How well do first-principles methods describe hexagonal antiperovskite LiBa3N?

### Lattice constant a
| source | value | notes |
|---|---|---|
| r²SCAN | 8.272 Å | calculated |
| PBEsol | 8.129 Å | calculated |
| measured | 8.182 Å | powder X-ray diffraction |

### Lattice constant c
| source | value | notes |
|---|---|---|
| PBEsol | 6.782 Å | calculated |
| r²SCAN | 6.872 Å | calculated |
| measured | 6.922 Å | powder X-ray diffraction |